Calculated properties

Within GGA-PBEsol, FePt6Cu (space group P4/mmm) is found to have a longitudinal speed of sound in a polycrystal of 4.522 km/s, a transverse speed of sound in a polycrystal of 2.235 km/s and an elastic Debye temperature of 308.2 K.
ZrPdSi (space group P-62m) was studied in r²SCAN, where its transverse speed of sound in a polycrystal equals 3.247 km/s and its elastic Debye temperature equals 424.0 K.
Within r²SCAN, Rh3Co4Ti (space group Pmm2) (remark: doubtful) is found to have a density of 9.724 g/cm³, a mean distance to the nearest neighbour of 2.534 Å, a lattice constant a of 2.745 Å, a lattice constant b of 4.193 Å, a lattice constant c of 8.787 Å and a mean distance from the Ti site to its 12 nearest neighbours of 2.646 Å.
Within r²SCAN+D3(BJ), C16H11ClO (space group P1) (+1.5% strain applied along the [010] axis) is found to have a lattice constant a of 3.815 Å, a lattice constant b of 6.527 Å, a lattice constant c of 12.02 Å, a density of 1.468 g/cm³, a mean distance to the nearest neighbour of 1.168 Å and a shortest distance from O to its first shell of neighbours of 1.226 Å. In the lab, C16H11ClO (P1) shows a = 3.865, b = 6.523, c = 12.17 Å (single crystal, 100 K, single-crystal X-ray diffraction, on the paper's own axes).
Within PET-OMAD-S (machine-learned potential), Ir7Sn (space group Fm-3m) is found to have a lowest optical phonon at the zone centre (negative if imaginary) of 94.07 cm⁻¹.
Within HSE06, FrRb2VTe4 (space group I-42m) is found to have a calculated smallest direct gap of 1.567 eV and a hole mass (harmonic mean over directions) of 0.891 m_e.
Within HSE06, Mn2Fe2Pd3 (space group Imm2) is found to have a net magnetic moment of 2.1 μB/atom.
Within r²SCAN+D3(BJ), C14H14N4O4 (space group P-1) (+3% biaxial strain parallel to (001)) is found to have an energy relative to the unstrained cell of 0.804 meV/atom and a mean in-plane stress, positive in tension of 0.461 GPa.
WPt4 (space group I4/m) (+2.4% biaxial strain parallel to (110)) was studied in PET-OMAD-S (machine-learned potential), where its energy relative to the unstrained cell equals 18.91 meV/atom and its mean in-plane stress, positive in tension equals 8.305 GPa.
In2Ga2Te3Se3 (space group Cm) was studied in AK13 (remark: doubtful), where its hole mass (harmonic mean over directions) equals 0.585 m_e.
Ru4PtNi (space group Pm) was studied in r²SCAN, where its volume equals 13 Å³/atom.
SnGe4S5 (space group Immm) was studied in SOGGA, where its formation energy equals -0.3 eV/atom.
Ba8Sn3GeP8 (space group P1) ((001) in-plane biaxial strain of -2.4%, no out-of-plane cell relaxation) was studied in GGA-PBEsol, where its calculated band gap equals 0.4 eV.
Within DSH, C6H16O14 (space group P-1) is found to have a calculated smallest direct gap of 9.614 eV.
Within r²SCAN, scandium tantalate (space group P1) is found to have a mean electron effective mass of 2.01 m_e.
Within HSE06, Ca2PtO4 (space group Cmmm) (remark: doubtful) is found to have a hole mass (harmonic mean over directions) of 1.685 m_e.
Within PET-OMAD-S (machine-learned potential), HfV2N (space group P4/nmm) is found to have a volume of 12 Å³/atom.
tantalum phosphide (space group Fm-3m) was studied in r²SCAN, where its density of states within about 0.2 eV of the Fermi level equals 0.656 states/eV per atom and its mean Fermi velocity equals 7.771 10⁵ m/s.
Within HSE06, wurtzite gallium(III) phosphide (space group P6_3mc) (at 4 GPa) is found to have a volume of 20 Å³/atom. When GaP (F-43m) at ambient pressure is measured, the volume is 20.24 Å³/atom (diffraction).
Sc2Ga4AlInO12 (space group C2) (-1% uniaxial strain along [100]) was studied in DD-r²SCANH, where its calculated band gap equals 5.6 eV.
Within PBEsol+DMFT, Ti2TaVN2 (space group P4mm) (-1.5% biaxial strain parallel to (100)) is found to have a largest lasting moment of a d shell in the paramagnet of 0.214 μB, a largest instantaneous moment of a d shell of 1.819 μB and a mass enhancement of the quasiparticles of 1.202.
Ta2SiC (space group P63/mmc) was studied in vdW-DF3-opt1, where its density of states within about 0.2 eV of the Fermi level equals 0.330 states/eV per atom.
Within SG4, NiCdC6N6 (space group Fm-3m) is found to have a shear modulus (Hill average) of 10.94 GPa, a Young's modulus (Hill average) of 30.48 GPa, an elastic constant C11 of 89.88 GPa, an elastic constant C12 of 26.25 GPa and an elastic constant C44 of 4.30 GPa.
La2CuO4 (space group Cmce) (+1.5% shear strain between [001] and [100]) was studied in r²SCAN, where its density of states within about 0.4 eV of the Fermi level equals 0.142 states/eV per atom, its energy relative to the unstrained cell equals 0.911 meV/atom and its shear stress equals 1.429 GPa.